Calculated properties

Formula, Symmetry, Theory, Volume [Å³/atom], observed
Ta2OsC3, P-62m, r2SCAN, 12, -
TiCo4BeGa2, P4/mmm, r2SCAN, 11, -
ScTi2Os3, P4/mmm, PBEsol, 15, -
CuCdAuSiTe4, I-4, HSE06+D3, 28, -
Cs2PbSi, I41cd, r2SCAN, 44, -
AcPtAs, P213, r2SCAN, 25, -
RbSnH3, R3m, r2SCAN+rVV10, 20, -
Hf2SeS2, P3m1, vdW-DF-cx, 21, -
Ba3Pd2S, P63/mmc, r2SCAN, 34, -
Nb2NiSe6, C2/m, r2SCAN+rVV10, 21, -
Ca3Fe2O7, Cmc21, r2SCAN, 11, -
La2AcTaNb2O12, Cc, HSEsol, 13, -
Rb2ZnSnSe4, I-42m, r2SCAN, 30, -
HfTiO4, I41/a, r2SCAN, 11, -
C16H20B2N2, P-1, r2SCAN+D4, 9, -
Mo3B4, Immm, PBEsol, 9, -
LiCuBe4, F-43m, r2SCAN, 9, -
Cu2ZnO2, I4/mmm, r2SCAN, 18, -
Nb3TcSi8, C222, r2SCAN, 14, -
Nb3Fe4ZnSb4, R3m, r2SCAN, 18, -
AgMg2AlTe4, I-42m, HSE06, 32, -
BaCuGe, P63/mmc, PBEsol, 25, -
Ba3AlN3, C2/m, r2SCAN, 19, -
MgGe(BO3)2, R-3, HSE06, 9, -
LaSbS3, P21/m, r2SCANh, 25, -
PdPtSe2, P42/m, HSE06, 20, -
α-Cs2CdI4, P21/m, r2SCAN+rVV10, 47, volume = 48.51 Å³/atom (diffraction)
BaMgPt2O6, C2221, r2SCAN, 15, -
Li2CuVSe2S2, Cmm2, r2SCAN, 25, -
In5Pb2Te2, P4/nmm, r2SCAN+rVV10, 30, -
Hf4C3F2, P-3m1, r2SCAN+D4, 13, -
CaRhIn4, Pmma, r2SCAN, 23, -